First-principles data

## Ti2PBi [P6_3/mmc], substitutional C on the P site, 1 in 8
DFT-PBEsol results
density of states within about 0.4 eV of the Fermi level: 0.596 states/eV per atom

## Ca2ScO3 [Immm], (001) surface, 9.9 Å film
DFT (r2SCAN) results
mean distance to the nearest neighbour: 2.237 Å
distance between the film's outermost nuclei: 8.662 Å
shortest distance between two atoms: 2.023 Å

## Pt2CuZn [I4/mmm], (100) surface, 4.0 Å film
PET-MAD-S 1.6 (machine-learned potential) results
surface energy: 1.9 J/m2

## InAl3As2Sb2 [P3m1], (11-20) surface, 8.5 Å film
DFT-PBEsol results
surface energy: 0.5 J/m2

## intermetallic Mg4IrCu2, thin film exposing the (0001) face, about 14 Å thick (on the ordered crystal's own axes), with In for the outermost Mg
hybrid DFT (HSE06) results
remark: doubtful
work function: 4.3 eV

## wolframite-type NiMoO4 [P2/c]
mTASK results
remark: not the ground state
largest spin moment on one atom: 1.717 μB
measured: NiMoO4 (C2/m): ordered moment = 1.62 μB (for Ni, 1.5 K, neutron powder diffraction)

## rutile nickel(II) fluoride [P4_2/mnm], substitutional Cl on the F site, 1 in 16
hybrid DFT (HSE06) results
calculated widest gap near the Fermi level: 5.375 eV
calculated gap between filled and empty levels: 5.375 eV
net spin moment of the cell: 0.000 μB
largest spin moment on one atom: 1.808 μB
measured: undoped NiF2 (P42/mnm): band gap = 9.0 eV

## mercury zinc telluride (Hg3Zn2Te5) [R3m]
DFT-PBEsol results
lowest optical phonon at the zone centre (negative if imaginary): 18.42 cm⁻¹

## NiAl6 [R-3]
DFT (r2SCAN) results
volume: 15 Å³/atom

## intermetallic VPd7 [I4/mmm]
hybrid DFT (HSE06) results
density of states within about 0.2 eV of the Fermi level: 0.466 states/eV per atom

## intermetallic SrAg3Ga [I4mm], (1 0 0) surface plane, 7.0 Å film
hybrid DFT (HSE06) results
density of states within about 0.2 eV of the Fermi level: 0.453 states/eV per atom

## LuHf2In5 [Cmmm]
optB88-vdW results
density of states within about 0.4 eV of the Fermi level: 0.615 states/eV per atom

## MgCoGe [P4/nmm]
HISS results
density of states within about 0.2 eV of the Fermi level: 0.278 states/eV per atom

## intermetallic Fe2PtNi [I4/mmm], (1 0 0) surface plane, 3.6 Å film
BEEF-vdW results
remark: doubtful: it includes the strain energy of another functional's geometry
surface energy: 2.1 J/m2

## SnGe5Te6 [Pm], neutral vacancy on the Te sublattice (site 1 of 4), 24-atom cell
DFT (r2SCAN) results
mean outward shift of the defect site's first shell of neighbours: -0.639 Å
largest shift of a host atom: 3.414 Å

## InZr2N MAX phase, substitutional Al on the In site, 1 in 8
hybrid DFT (HSE06) results
density of states within about 0.4 eV of the Fermi level: 0.319 states/eV per atom

## In3Ga2P2As3 [Cm], (010) surface, 8.2 Å film
HISS results
calculated smallest direct gap: 2.131 eV

## niobium tungsten molybdenum selenide (NbW2MoSe8) [Cm], neutral vacancy on the W sublattice (site 1 of 2), 24-atom cell
GFN1-xTB (tight binding) results
density of states within about 0.4 eV of the Fermi level: 0.359 states/eV per atom

## intermetallic MgLaZnIn2 [I-4m2], neutral vacancy on the Mg sublattice, 25-atom cell, from the pure elements
PET-OMat-S (machine-learned potential) results
formation energy: 0.1 eV

## Sr2In2Al [C2/m], neutral Sr interstitial, 30-atom cell, from the pure elements
r2SCAN+SOC results
remark: doubtful: it includes the strain energy of another functional's geometry
formation energy: 1.4 eV

## titanium(II) sulfide [P6_3/mmc], (11-20) surface plane, 4.8 Å film
AM05 results
density of states within about 0.2 eV of the Fermi level: 0.988 states/eV per atom

## Ag7Zn2Ga2 [Imm2], (010) surface, 5.9 Å film
DFT (r2SCAN) results
remark: doubtful
density of states within about 0.2 eV of the Fermi level: 0.259 states/eV per atom

## Sr2CaI6, Te substituting for I (next to 2 Ca and 1 Sr) in a sheet, 1 in 18
DFT (r2SCAN) results
calculated widest gap near the Fermi level: 2.755 eV
calculated gap between filled and empty levels: 1.057 eV

## titanium trisulfide [P2_1/m]
r2SCAN+D3(BJ) results
lattice constant a: 4.977 Å
lattice constant b: 3.399 Å
lattice constant c: 8.780 Å
β of the conventional cell: 97.32 °
measured: a = 4.973, b = 3.405, c = 8.815 Å (powder XRD at room temperature, on the paper's own axes)

## Y2Zr2N3 [C2/m], (001) surface, 16.6 Å film
GAM results
work function: 3.5 eV

## tin silicide (SnSi5) [Cmc2_1], substitutional In on the Si site (site 2 of 5), 1 in 30
hybrid DFT (HSE06) results
density of states within about 0.4 eV of the Fermi level: 0.076 states/eV per atom

## intermetallic Ca2RhZn3, thin film exposing the (10-10) face, about 9 Å thick (on the ordered crystal's own axes), with Y for the outermost Ca
optB88-vdW results
work function: 3.3 eV

## Ti3Ag4 [I4/mmm]
DFT-PBEsol results
volume: 16 Å³/atom

## AlTi2C MAX phase, substitutional Sn on the Al site, 25% Sn
AM05 results
density of states within about 0.4 eV of the Fermi level: 0.388 states/eV per atom

## lanthanum thallium sulfide (LaTl5S4) [C2/m], (1 0 0) surface plane, 16.6 Å film
hybrid DFT (HSE06) results
calculated smallest direct gap: 1.800 eV

## zirconium palladium arsenide (ZrPd5As) [P4/mmm], neutral vacancy on the Zr sublattice, 28-atom cell
DFT (r2SCAN) results
mean outward shift of the defect site's first shell of neighbours: -0.015 Å
largest shift of a host atom: 0.015 Å

## Ac2PH2Br [P-3m1], neutral Ac vacancy, 24-atom cell, from the pure elements
MS1 results
remark: doubtful: it includes the strain energy of another functional's geometry
formation energy: 7.1 eV